Computed values

delafossite CuInO2 [R-3m], +1.5% uniaxial strain along [11-20] by MACE-MPA-0 (machine-learned potential) => volume 14.5 Å³/atom; vs experiment: unstrained CuInO2 (R-3m): volume = 13.60 Å³/atom (diffraction)
BiLuO$_3$ [R3c, rhombohedral] by PBEsol => volume 14.9 Å³/atom
TaZnRhAl [F$\bar{4}$3m, cubic] by HSE06 => volume 15.0 Å³/atom
RbCd$_4$P$_2$Bi [R$\bar{3}$m, rhombohedral] by r²SCAN => volume 28.2 Å³/atom
Ti$_2$InC [P6$_3$/mmc, hexagonal] by r²SCAN => volume 15.0 Å³/atom
Li$_2$YBiTe$_4$ [P2/m, monoclinic] by PBEsol => volume 28.1 Å³/atom
Mo$_3$W [Pm$\bar{3}$n, cubic] by LDA => volume 15.5 Å³/atom
SrMgGe [Pnma] by HSE06 => volume 25.9 Å³/atom